Formula	Symmetry	Case	Functional	Remark	Result	measured
B2 RuTa	-	external pressure of 4.5 GPa	AM05+SOC	-	average volume per atom 15.2 A^3/atom	RuTa (Pm-3m) at ambient pressure: volume 16.19 Å³/atom (diffraction)
PdCu2PtLa4	Pmm2	-	OFR2	-	density of electronic states g(E) within roughly 0.2 eV on either side of the Fermi level 0.952 states/eV per atom	-
ordered Cd0.25Hg0.5Zn0.25Te	P-4m2	-	r2SCAN	-	conduction-band effective mass 0.03 mₑ	-
VTe2	Pnnm	keeping the MnTe2 lattice	HSE06	-	net magnetization 0.00 μB per atom	-
ordered Mo1.5W1.5Si	R32	+2% biaxial strain parallel to (0001)	r2SCAN	-	average volume per atom 15.0 A^3/atom	-
Ga3SbN2As2	Pm	-	PBEsol	-	enthalpy of formation -0.08 eV per atom	-
Co4MoTi3	R-3m	-	PBEsol	-	net magnetization 0.59 μB per atom	-
TaZr2S5Te	Cm	-	vdW-DF2	doubtful	density of electronic states g(E) within roughly 0.2 eV on either side of the Fermi level 0.434 states/eV per atom	-
Cu2AgPS4	I-42m	-	r2SCAN	-	single-crystal elastic constant C33 93.21 GPa; single-crystal elastic constant C44 28.92 GPa; ν (Hill average) 0.356; polycrystalline longitudinal sound velocity 5.009 km/s; transverse sound velocity vt of the polycrystalline aggregate 2.367 km/s; θD^el 300.4 K	-
AgCo3Ir2	P3m1	-	OFR2	-	enthalpy of formation 0.17 eV per atom	-
C22H32O4	P-1	-	r2SCAN+D3(BJ)	-	enthalpy of formation -0.20 eV per atom	-
ZnY2GeN4	I-42m	-	HSE06	-	calculated VBM–CBM gap 1.91 eV	-
C17H22O5S	P1	external pressure of 1.5 GPa	optB86b-vdW	doubtful	hole conductivity effective mass (directional harmonic mean) 4.929 mₑ	-
CaSnAs2O8	C2/m	-	HSEsol	-	calculated VBM–CBM gap 4.11 eV	-
stannite-type SnHgCu2Te4	-	-	PBEsol	-	average volume per atom 29.5 A^3/atom	-
CuLaBaS2Se	Cmcm	-1.5% biaxial strain parallel to (100)	PBEsol	-	strain energy Es 3.593 meV/atom; average in-plane normal stress (+ tensile, − compressive) -1.376 GPa	-
Co2MoTa	P21/m	-	MACE-MPA-0 (machine-learned potential)	without LO-TO splitting	ω_max(Γ) 210 1/cm	-
O1-NiO2	P-3m1	-3% uniaxial deformation along [0001]	HSE06+D3	-	conduction-band effective mass 0.82 mₑ	-
TaAl2C2	Immm	-	WC	doubtful: it includes the strain energy of another functional's geometry	enthalpy of formation 0.07 eV per atom	-
SnCu3	P63/mmc	-	OFR2	-	average volume per atom 13.9 A^3/atom	SnCu3 (Cmcm): volume 14.29 Å³/atom (293 K, diffraction)
GaBN2	R3m	-	r2SCAN	-	mass density 5.219 g/cc; average distance from each atom to its closest neighbor 1.670 angstrom; lattice parameter along the a axis 2.893 angstrom; unit-cell parameter c 28.59 angstrom; average first-shell bond length around the N site 1.764 angstrom	-
VTi2Si2C5	P3m1	+1.5% biaxial strain in the (11-20) plane	HSE06	doubtful: the cells may be in different spin or electronic states, so their differences needn't come from the stated change	density of electronic states g(E) within roughly 0.2 eV on either side of the Fermi level 0.090 states/eV per atom; spin polarisation near the Fermi level 97.32 %; maximum spin magnetic moment on a single atom 0.899 μ_B; strain energy Es -2.868 meV/atom; average in-plane normal stress (+ tensile, − compressive) 4.197 GPa	-
Cr3Si-type AlMo3	-	-1% uniaxial deformation along [111]	PBEsol	-	average volume per atom 14.9 A^3/atom	-
cubic PbCsBr3	-	-	SCAN	-	hole conductivity effective mass (directional harmonic mean) 0.164 mₑ	PbCsBr3 (Pnma): hole mass 0.26 m_e (angle-resolved photoelectron spectroscopy)